Q: What does GGA-PBEsol give for Al5GaN6 (space group P31m) (-4.5% uniaxial strain along [0001], other dimensions held) (remark: without LO-TO splitting)?
A: The highest phonon wavenumber at q = 0 (without LO–TO splitting) is 769 cm^-1.

Task: estimate the MACE-MPA-0 (machine-learned potential) result for ordered Hg<sub>0.5</sub>Zn<sub>0.5</sub>Te (space group R3m) (+3.6% biaxial strain in the (11-20) plane) (remark: without LO-TO splitting).
Answer: highest phonon wavenumber at q = 0 (without LO–TO splitting) 139 cm^-1

Task: estimate the PBE+U result for BaMn<sub>4</sub>O<sub>9</sub> (space group Pmmn).
Answer: net spin moment 0.9 Bohr magnetons per atom

Q: What does GFN1-xTB (tight binding) give for GaB<sub>4</sub>P<sub>5</sub> (space group Cm) (+1.2% biaxial strain in the (001) plane)?
A: The electron effective mass is 0.10 m_e.

Task: estimate the PBE+D3(BJ) result for In2AlGaSSe3 (space group P3m1) (+1.6% uniaxial strain along [1-100]).
Answer: a-axis lattice constant 3.876 angstrom, c-axis length 16.30 angstrom, mass per unit volume 4.708 g/cm^3, mean distance to the closest neighbouring atom 2.537 angstrom, shortest Se nearest-neighbour distance 2.482 angstrom and maximum first-shell bond length around selenium 2.629 angstrom

Q: What does PET-OMAD-S (machine-learned potential) give for scheelite-type PbWO<sub>4</sub>?
A: The bulk modulus is 70 GPa.
When it is measured, the bulk modulus is 66 GPa (powder, equation of state fitted to measured pressure-volume data).

Q: What does PET-OMat-S (machine-learned potential) give for GaAlNP (space group P3m1)?
A: The elastic modulus C<sub>44</sub> is 44.15 GPa.

Q: What does MACE-MPA-0 (machine-learned potential) give for ordered Ba<sub>0.5</sub>Sr<sub>0.5</sub>HfO<sub>3</sub> (space group Cmmm) (remark: without LO-TO splitting)?
A: The highest phonon wavenumber at q = 0 (without LO–TO splitting) is 760 cm^-1.

Task: estimate the GGA-PBE result for Be2HfCo (space group Fm-3m).
Answer: DOS within ~0.2 eV of E<sub>F</sub> 0.445 states/eV per atom and average v<sub>F</sub> 4.348 10⁵ m/s

Task: estimate the GGA-PBE result for NiAg<sub>4</sub> (space group C2/m).
Answer: calculated band gap 0.0 eV

Q: What does r²SCAN give for Pb<sub>3</sub>HfNb<sub>2</sub>O<sub>9</sub> (space group Cmmm) (+0.5% biaxial strain in the (001) plane)?
A: The maximum first-shell bond length around niobium is 2.058 angstrom and the strain perpendicular to the (001) plane is -0.323 %.

Task: estimate the GFN1-xTB (tight binding) result for SC16 GaAs.
Answer: bulk modulus 53 GPa
In the lab, GaAs (zincblende, F-43m) shows a bulk modulus of 75.3 GPa.

Task: estimate the PBE+U result for K<sub>6</sub>V<sub>6</sub>NiO<sub>14</sub> (space group R-3).
Answer: calculated band gap on the k-point mesh, which may exceed the true gap (0 if below 0.1 eV) 0.00 eV

Task: estimate the GGA-PBEsol result for GaAlO<sub>3</sub> (space group Pm-3m) (remark: doubtful: it includes the strain energy of another functional's geometry).
Answer: formation energy from the elements -1.7 eV/atom

Q: What does PBE+D3 give for ordered AlP<sub>0.5</sub>As<sub>0.25</sub>Sb<sub>0.25</sub> (space group Pmm2)?
A: The electron effective mass is 0.27 m_e.

Q: What does GGA-PBE give for ordered AlTa<sub>0.5</sub>Nb<sub>0.5</sub>N<sub>2</sub>O (space group P1) (+1% biaxial strain in the (001) plane)?
A: The strain energy E<sub>s</sub> is 1.478 meV per atom and the average in-plane stress (tensile positive) is 1.538 GPa.